Computed values

When K2Mn(SO4)2·2H2O (P-1, #2) (structure from r2SCAN with a Hubbard U correction) is calculated with LAK, the theoretical smallest valence-to-conduction band separation at the same k-point is 4.21 eV.
We ran HSE06 on WOCl4 (tungsten(VI) oxytetrachloride) (I4, #79) and found that its theoretical energy band gap is 3.0 eV.
When gadolinium ferrite perovskite is calculated with PBE0, the static dielectric constant κ is 27.
As measured, Sb2S3 (Pnma) has a = 11.334 Å (powder XRD, on the paper's own axes). We ran LAK on orthorhombic antimony(III) sulfide and found that its cell parameter a is 11.987 angstrom, its cell length b is 3.892 angstrom and its cell length c is 11.942 angstrom.